Compound	Space group	Theory	Remark	Result	measured
tetragonal CdLi2SiO4	I-4, no. 82	r²SCAN+rVV10	-	theoretical smallest direct gap 3.82 eV	-
NbSe2I2	P-1	HSE06	-	theoretical smallest direct gap 1.84 eV	-
triclinic Sn3Cd3La2O12	P1, no. 1	r2SCAN	-	theoretical smallest direct gap 1.94 eV	-
CaAgBi	P63mc	r2SCAN	-	theoretical smallest direct gap 0.10 eV	-
rhombohedral TaBiBa2O6	-	r2SCAN	-	theoretical smallest direct gap 2.94 eV	TaBiBa2O6 (R-3): band gap 3.2 eV (film, 40 nm, optical absorption)
Ca3SiO	C2221	HSE06	-	theoretical smallest direct gap 0.98 eV; ρ 2.60 g/cm³	Ca3SiO (Pnma): band gap 0.87 eV (powder, diffuse reflectance)
PbCl2-type BaBrCl	Pnma	HSE06	-	theoretical smallest direct gap 5.62 eV	-
rhombohedral AlSiSe	R-3m, no. 166	r²SCAN+rVV10	-	theoretical smallest direct gap 2.01 eV	-
monoclinic Ti2Ba2SiO8	Cm, no. 8	HSE06	-	theoretical smallest direct gap 5.64 eV	-
Ba(SeCN)2	C2/c	HSE06	-	theoretical smallest direct gap 4.55 eV	-
trigonal Rb2LiScB2O6	P-3m1, no. 164	HSE06	-	theoretical smallest direct gap 5.82 eV; ρ 3.79 g/cm³; ΔE vs. competing phases 104 meV per atom	-
K2CuVSe4	Fddd	r2SCAN	-	theoretical smallest direct gap 1.10 eV	-
orthorhombic BiSrO2I	Cmcm, no. 63	r2SCAN	-	theoretical smallest direct gap 3.76 eV	-
SrCa3Sb2O	Imm2	HSE06	-	theoretical smallest direct gap 1.80 eV	-
SiTeSe	I212121	HSE06	-	theoretical smallest direct gap 2.01 eV	-
orthorhombic Sm4O4S3	Amm2, no. 38	HSE06	4f levels left out	theoretical smallest direct gap 3.19 eV	-
trigonal Mo2MgCaO8	P-3m1, no. 164	HSE06	-	theoretical smallest direct gap 5.73 eV	-
K3Na2I5	Immm	HSE06	-	theoretical smallest direct gap 4.80 eV; theoretical electronic band gap Eg with SOC included 4.46 eV	-
monoclinic NaInC2O6	C2/c, no. 15	HSE06	-	theoretical smallest direct gap 5.94 eV; ρ 3.65 g/cm³; ΔE vs. competing phases 22 meV per atom	-
KAlMo2O8	P-3m1	HSE06	-	theoretical smallest direct gap 5.42 eV	-
Hf7O10F8	Pc	HSE06	-	theoretical smallest direct gap 5.81 eV; theoretical electronic band gap Eg with SOC included 5.81 eV; ρ 8.07 g/cm³; ΔE vs. competing phases 20 meV per atom	-
Ga4SnTeSe3	Pa-3	HSE06	-	theoretical smallest direct gap 1.98 eV	-
tetragonal ordered Hg0.5Zn0.5I2	P-4m2, no. 115	HSE06	-	theoretical smallest direct gap 2.50 eV; theoretical electronic band gap Eg with SOC included 2.16 eV	-
CsGeF3	R3m	HSE06	-	theoretical smallest direct gap 5.18 eV; ρ 3.85 g/cm³; ΔE vs. competing phases 90 meV per atom	-
rhombohedral PtGeS	R3m, no. 160	HSE06	-	theoretical smallest direct gap 1.04 eV	-
tetragonal SnMgNa2Te4	I-42m, no. 121	HSE06	-	theoretical smallest direct gap 1.57 eV	-
orthorhombic AlMgKF6	Imma, no. 74	r2SCAN	-	theoretical smallest direct gap 7.61 eV	-
triclinic In2CuTe3Br	P1, no. 1	HSE06	-	theoretical smallest direct gap 1.57 eV	-
trigonal Zr2PdSe2S4	P-3m1, no. 164	r²SCAN+rVV10	-	theoretical smallest direct gap 0.96 eV	-
LaSBr	P21/c	HSE06	-	theoretical smallest direct gap 3.78 eV	-
zinc-blende CdS	F-43m, no. 216	HSE06	-	theoretical smallest direct gap 2.10 eV; ρ 4.70 g/cm³; ΔE vs. competing phases -429 meV per atom	band gap 2.42 eV (sphalerite, 298 K), density 4.82 g/cm³ (cubic)
orthorhombic AuNa2RbO2	Pnnm, no. 58	HSE06	-	theoretical smallest direct gap 3.48 eV	-